1. SnMoS4 (space group P-6m2): vdW-DF-C09 (remark: doubtful: the cell is unstable against strain in DFT) single-crystal elastic constant C44 6.53 GPa
2. ordered Hf0.6Zr0.4N (space group R-3m): MACE-MPA-0 (machine-learned potential) single-crystal elastic constant C44 151.5 GPa, Poisson's ratio νH in the Hill approximation 0.287, aggregate compressional wave velocity VP 6.306 km/s, aggregate shear-wave velocity VS 3.444 km/s, elastic Debye temperature θD 500.9 K
3. ZnAu (space group Pm-3m), at the lattice parameters of CuZn: r2SCAN meta-GGA single-crystal elastic constant C44 151.7 GPa, Poisson's ratio νH in the Hill approximation 0.408
4. HfGeN2 (space group P4/mmm): MACE-MPA-0 (machine-learned potential) single-crystal elastic constant C44 16.16 GPa, Poisson's ratio νH in the Hill approximation 0.357, aggregate compressional wave velocity VP 4.881 km/s, aggregate shear-wave velocity VS 2.301 km/s, elastic Debye temperature θD 337.8 K
5. WZ indium monoarsenide: PBE+D4 (remark: doubtful) single-crystal elastic constant C44 19.53 GPa, Poisson's ratio νH in the Hill approximation 0.320, empirical Vickers hardness estimate 3.340 GPa, aggregate compressional wave velocity VP 3.891 km/s, aggregate shear-wave velocity VS 2.002 km/s, elastic Debye temperature θD 218.4 K; vs lab value: InAs (F-43m): Poisson's ratio 0.282 (isotropic average of measured elastic constants), longitudinal speed of sound 4.35 km/s, transverse speed of sound 2.35 km/s; InAs (sphalerite, F-43m): Vickers hardness 3.3 GPa, Debye temperature 249 K
6. rock-salt ZrN (space group Fm-3m): GGA-PBE single-crystal elastic constant C44 116.8 GPa, Poisson's ratio νH in the Hill approximation 0.252, aggregate compressional wave velocity VP 7.891 km/s, aggregate shear-wave velocity VS 4.543 km/s, elastic Debye temperature θD 653.6 K; vs lab value: C44 138 GPa (295 K, neutron scattering), Poisson's ratio 0.25, Debye temperature 515 K (calorimetric)
7. Bi2TiAlO6 (space group P4/mmm): SevenNet-l3i5 (machine-learned potential) single-crystal elastic constant C44 60.59 GPa, Poisson's ratio νH in the Hill approximation 0.348, aggregate compressional wave velocity VP 5.604 km/s, aggregate shear-wave velocity VS 2.705 km/s, elastic Debye temperature θD 399.5 K
8. ZrGe5N8 (space group R-3m): SevenNet-l3i5 (machine-learned potential) single-crystal elastic constant C44 109.5 GPa, Poisson's ratio νH in the Hill approximation 0.253, aggregate compressional wave velocity VP 7.490 km/s, aggregate shear-wave velocity VS 4.309 km/s, elastic Debye temperature θD 641.4 K